Simulation summary

ordered Mg0.25Cd0.5Hg0.25Te (Amm2) by HISS+SOC → calculated widest gap near the Fermi level 1.178 eV, calculated gap between filled and empty levels 1.178 eV
Ga2Al2NP3 (P3m1) by HSE06 → calculated widest gap near the Fermi level 0.946 eV, calculated gap between filled and empty levels 0.946 eV
RbMgCrF6 (P312), K at the Rb position, 16.7% K substitution by HSE06 → calculated widest gap near the Fermi level 5.954 eV, calculated gap between filled and empty levels 5.954 eV, net spin moment of the cell 18 μB, largest spin moment on one atom 2.584 μB
HgC4N2H4Br2 (C2/m) by rVV10 → calculated widest gap near the Fermi level 2.050 eV, calculated gap between filled and empty levels 2.050 eV
CaGa2O4 (Fd-3m), neutral Ca vacancy, 28-atom supercell by DD-RSH-CAM (remark: doubtful) → calculated widest gap near the Fermi level 3.431 eV
GaAl5As4Sb2 (P2) by r²SCAN → calculated widest gap near the Fermi level 1.132 eV, calculated gap between filled and empty levels 1.132 eV
BaWO4 (C2/c), Ge at the W position, substituted fraction x = 1/4 by HSE06 → calculated widest gap near the Fermi level 3.809 eV, calculated gap between filled and empty levels 2.116 eV, net spin moment of the cell 2 μB, largest spin moment on one atom 0.763 μB
ordered AlP0.625As0.375 (Cm), Si at the As position (site 2 of 2), 16.7% Si substitution by HSE06 → calculated widest gap near the Fermi level 1.899 eV, calculated gap between filled and empty levels 0.000 eV
Ga2SSe2 (Cc), neutral Se vacancy (site 1 of 2), 30-atom supercell by GW (G₀W₀@HSE06) → calculated widest gap near the Fermi level 2.817 eV, calculated gap between filled and empty levels 2.817 eV
MgS (Pmmn), Bi at the Mg position (site 2 of 2), substituted fraction x = 1/24 by evGW0@r²SCAN → calculated widest gap near the Fermi level 2.211 eV, calculated gap between filled and empty levels 2.211 eV
TiSn4S5Se5, neutral Se vacancy (site 4 of 5) in a sheet, 30-atom supercell by HSE06 → calculated widest gap near the Fermi level 1.012 eV, calculated gap between filled and empty levels 1.012 eV
ordered Sn6Ge0.5Si0.5O8 (P3m1) by HISS → calculated widest gap near the Fermi level 2.870 eV, calculated gap between filled and empty levels 2.870 eV
AgCl (R3m), Se at the Cl position (site 2 of 4), substituted fraction x = 1/16 by r²SCAN+rVV10 (remark: doubtful: the moment doesn't fit the electron count, so bands are partly filled on this k-mesh) → calculated widest gap near the Fermi level 1.160 eV, calculated gap between filled and empty levels 0.000 eV [measured: undoped AgCl (Fm-3m): band gap = 3.2 eV (indirect)]
LiNbO2 (P6_3/mmc), Co at the Nb position, 12.5% Co substitution by HISS → calculated widest gap near the Fermi level 0.855 eV, calculated gap between filled and empty levels 0.855 eV, net spin moment of the cell 4 μB, largest spin moment on one atom 2.422 μB
RuC4O4 (Ibam), B substituting for C (site 1 of 2), 1 in 16 by EV93 (remark: doubtful: the moment doesn't fit the electron count, so bands are partly filled on this k-mesh) → calculated widest gap near the Fermi level 2.064 eV, calculated gap between filled and empty levels 0.000 eV
Ag6SiSO8 (I4_1/amd), Se at the Ag position (5-fold site), substituted fraction x = 1/12 by HISS (remark: doubtful) → calculated widest gap near the Fermi level 1.613 eV
CsBiSe2 (R-3m) by DD-RSH-CAM → calculated widest gap near the Fermi level 1.684 eV, calculated gap between filled and empty levels 1.684 eV
BSeS (P-1), neutral Se vacancy, 36-atom supercell by HSE06+D3(BJ) → calculated widest gap near the Fermi level 2.679 eV, calculated gap between filled and empty levels 2.679 eV
orthorhombic PbZrO3 by r²SCANh → calculated widest gap near the Fermi level 3.963 eV, calculated gap between filled and empty levels 3.963 eV
Mg3Cd2HgS6 (Cm), Cu substituting for Cd (site 2 of 2), 1 in 6 by HSE06 → calculated widest gap near the Fermi level 1.283 eV, calculated gap between filled and empty levels 1.062 eV, net spin moment of the cell 1 μB, largest spin moment on one atom 0.573 μB
NaAlP2S6 (Fdd2), neutral Al antisite on the Na site, 40-atom supercell by LDA → calculated widest gap near the Fermi level 1.203 eV, calculated gap between filled and empty levels 0.994 eV
Ga2SiS (I-42d), Zn at the Ga position, substituted fraction x = 1/20 by HISS → calculated widest gap near the Fermi level 1.281 eV, calculated gap between filled and empty levels 0.608 eV, net spin moment of the cell 1 μB, largest spin moment on one atom 0.153 μB
ordered Hf0.75Zr0.25SSe (P2/m), neutral Hf vacancy (site 2 of 3), 24-atom supercell by HSE06+D3(BJ) → calculated widest gap near the Fermi level 1.456 eV, calculated gap between filled and empty levels 1.456 eV
GdBiO3 (Cm), N at the O position (site 4 of 4), 16.7% N substitution by HSE06 (remark: doubtful) → calculated widest gap near the Fermi level 2.170 eV [measured: undoped GdBiO3 (fluorite-type cubic, Fm-3m): band gap = 2.25 eV (powder, UV-Vis diffuse reflectance)]